With GGA-PBEsol, we obtain for Ru3IrS8 in R-3 a volume of 14.6 Å³ per atom. Calculations on orthorhombic TaMo$_{3}$ in Immm, orthorhombic with r²SCAN yield a volume of 16.1 Å³ per atom. With GGA-PBEsol, we obtain for GaAl2PAs2 in C2/m a volume of 17.6 Å³ per atom. Calculations on tetragonal Nb$_{2}$Au$_{3}$ in I4/mmm, tetragonal with r²SCAN yield a volume of 17.4 Å³ per atom. When LiVSi2O6 (C2/c) is measured, the volume is 10.33 Å³/atom (diffraction). With SevenNet-0 (machine-learned potential), we obtain for LiVSi$_{2}$O$_{6}$ pyroxene a volume of 10.9 Å³ per atom. When YGa (Cmcm) is measured, the volume is 23.79 Å³/atom (diffraction). Calculations on orthorhombic YGa in Cmcm, orthorhombic with HSE yield a volume of 24.1 Å³ per atom. Calculations on Zn2Hg2STe3 in Cm with Stillinger-Weber (force field) yield a volume of 28.7 Å³ per atom. With GGA-PBEsol, we obtain for hexagonal CePtIn in P$\bar{6}$2m, hexagonal a volume of 21.9 Å³ per atom. Calculations on monoclinic InAl$_{3}$P$_{2}$As$_{2}$ in Cm, monoclinic with GGA-PBEsol yield a volume of 22.8 Å³ per atom. Calculations on trigonal FeSeF in P3m1, trigonal with rev-vdW-DF2 yield a volume of 15.9 Å³ per atom. With GGA-PBEsol, we obtain for orthorhombic SrMg$_{2}$O$_{3}$ in Immm, orthorhombic a volume of 12.2 Å³ per atom. Calculations on triclinic Cs2H2S4Th in P-1 with GGA-PBEsol yield a volume of 27.6 Å³ per atom.